First-principles data

When NiSe2 (Pa-3) is measured, the Debye temperature is 297 K (calorimetric, low-temperature limit). We ran B3LYP on pyrite-type NiSe2 [Pa-3] and found that its Debye characteristic temperature is 331 K. When CsYTe3O8 [R-3, No. 148] is calculated with B3LYP, the theoretical band gap E_g is 5.1 eV. In experiments on Mg3Al2Si3O12 (Ia-3d), the band gap is 8.7 eV (pyrope, 300 K, normal-incidence specular reflectance). We ran HSE06 hybrid DFT on Mg3Al2Si3O12 [Ia-3d, No. 230] (at the r²SCAN equilibrium geometry) and found that its theoretical band gap E_g is 7.1 eV. Measurements on CdSnP2 (I-42d) find a static permittivity of 11.8 (chalcopyrite, 300 K, unpolarized, infrared). We ran PBE0 on CdSnP2 chalcopyrite and found that its static ε_r is 12. We ran RPBE on distorted inverse spinel LiCuVO4 (remark: it relaxed far from the starting structure) and found that its electronic contribution to the dielectric constant is 5.13. In experiments on CdS (greenockite, P63mc), the bulk modulus is 62.7 GPa (single crystal, 298 K, adiabatic). We ran AM05 on zinc blende CdS and found that its bulk elastic modulus is 58 GPa. As measured, TlTaS3 (Pnma) has a = 9.228, b = 3.503, c = 14.209 Å (diffraction, on the paper's own axes). We ran r2SCAN meta-GGA on TlTaS3 [Pnma, No. 62] and found that its unit-cell edge length a is 9.340 Å, its cell length b is 3.519 Å and its unit cell dimension c is 14.456 Å. Measurements on ZrCo (Pm-3m) find a = 3.197 Å (B2). We ran LAK on B2 ZrCo [Pm-3m] and found that its unit-cell edge length a is 3.282 Å. When orthorhombic YF3 [Pnma, No. 62] is calculated with revPBE+D3, the theoretical band gap E_g is 7.8 eV. We ran vdW-DF3-opt2 on eta-TiNi3 [P6_3/mmc, No. 194] and found that its isotropic shear modulus is 103 GPa, its E_iso is 264 GPa, its ν_iso is 0.285, its elastic modulus C11 is 353 GPa, its elastic modulus C12 is 140 GPa and its elastic modulus C13 is 119 GPa. In experiments on Ba2V4Te3O18 (C2/c), the volume is 15.09 Å³/atom (293 K, diffraction). We ran BLYP on Ba2V4Te3O18 [C2/c] (remark: it relaxed far from the starting structure) and found that its V/N is 18 Å^3/atom. When defect chalcopyrite ZnGa2Se4 is calculated with BEEF-vdW, the formation energy is -0.7 eV atom⁻¹. When beta-LiGaO2 is calculated with r2SCANh, the bulk elastic modulus is 97 GPa. As measured, Y3Al5O12 (Ia-3d) has a highest zone-centre phonon of 857 cm⁻¹ (garnet, powder, 300 K, Raman spectroscopy). When YAG (Y3Al5O12) [Ia-3d] is calculated with HSE06+D3 (remark: without LO-TO splitting), the highest-frequency Γ mode without LO–TO splitting is 892 cm⁻¹. When nickelphosphide (Ni3P) is calculated with r2SCAN meta-GGA, the isotropic shear modulus is 63.1 GPa, the E_iso is 173 GPa, the ν_iso is 0.370, the elastic modulus C11 is 285 GPa, the elastic modulus C12 is 194 GPa and the elastic modulus C13 is 184 GPa. We ran r2SCAN+rVV10 on AgTe [Pnma] and found that its formation energy is -0.1 eV atom⁻¹. Experiment gives AlO(OH) (Pmn21) a shear modulus of 145.2 GPa (single crystal, Brillouin scattering). When delta-AlO(OH) [Pmn2_1, No. 31] is calculated with PBE0, the isotropic shear modulus is 143 GPa, the E_iso is 334 GPa, the ν_iso is 0.170, the elastic modulus C11 is 436 GPa, the elastic modulus C12 is 74.4 GPa and the elastic modulus C13 is 107 GPa. Experiment gives RhGa (Pm-3m) a = 3.006 Å (B2). When B2 RhGa is calculated with revTPSS, the unit-cell edge length a is 2.994 Å. As measured, MoSe2 (P63/mmc) has a band gap of 1.1 eV (indirect). We ran DD-RSH-CAM with spin-orbit coupling on 2H-MoSe2 (structure from r2SCAN with the rVV10 vdW correction) and found that its theoretical band gap E_g is 1.4 eV. When RhPb (P6/mmm) is measured, the formation enthalpy is -33 kJ/mol, or -0.171 eV/atom (high-temperature direct synthesis calorimetry). We ran r2SCAN+D4 on CoSn-type RhPb and found that its formation energy is -0.1 eV atom⁻¹. Experimentally, WO2 (P21/c) has a cohesive energy of 6.63 eV per atom (atomization enthalpy at 298 K, from measured heats, thermochemical cycle). We ran r2SCAN+rVV10 on monoclinic WO2 and found that its cohesive energy E_coh is 6.84 eV atom⁻¹. In the lab, KPb2Cl5 (P21/c) shows a band gap of 4.79 eV (monoclinic). When KPb2Cl5 [P2_1/c, No. 14] is calculated with HSEsol (remark: it relaxed far from the starting structure), the theoretical E_g (direct) is 4.65 eV. Experiment gives LiClO4 (Pnma) a formation enthalpy of -380.3 kJ/mol (powder, 298.15 K, solution calorimetry). We ran vdW-DF3-opt2 on LiClO4 [Pnma, No. 62] and found that its formation energy is -0.7 eV atom⁻¹. As measured, MnTe2 (Pa-3) has a formation enthalpy of -124.7 kJ/mol (powder, 298 K, EMF with liquid electrolyte). When pyrite-type MnTe2 is calculated with PBE+U, the formation energy is -0.4 eV atom⁻¹. Experimentally, WSi2 (I4/mmm) has a bulk modulus of 222 GPa. When α-WSi2 is calculated with revPBE, the bulk elastic modulus is 215 GPa. We ran r2SCAN+rVV10 on CeCoIn5 [P4/mmm, No. 123] and found that its elastic modulus C33 is 135 GPa, its elastic modulus C44 is 41.0 GPa and its elastic modulus C66 is 46.4 GPa. In the lab, AgAlTe2 (I-42d) shows a band gap of 2.2 eV (chalcopyrite). We ran B3LYP on AgAlTe2 [I-42d, No. 122] (structure from r2SCAN with the rVV10 vdW correction) and found that its theoretical band gap E_g is 2.4 eV. We ran vdW-DF3-opt2 on orthorhombic LuFeO3 [Pnma, No. 62] and found that its formation energy is -2.6 eV atom⁻¹. As measured, ZnF2 (P42/mnm) has a formation enthalpy of -764.4 kJ/mol, or -2.641 eV/atom (298 K, fluorine bomb calorimetry). We ran rVV10 on rutile ZnF2 [P42/mnm] and found that its formation energy is -2.4 eV atom⁻¹. When Hg3AsS4Cl [P6_3mc, No. 186] is calculated with vdW-DF-cx, the formation energy is -0.3 eV atom⁻¹. We ran BEEF-vdW on LaAu2Ge2 [I4/mmm] and found that its formation energy is -0.6 eV atom⁻¹. In the lab, MnCO3 (R-3c) shows a formation enthalpy of -895 kJ/mol (298 K). We ran r2SCAN+D3 on rhodochrosite (MnCO3) [R-3c, No. 167] (remark: D3 may have made this false) and found that its formation energy is -1.8 eV atom⁻¹.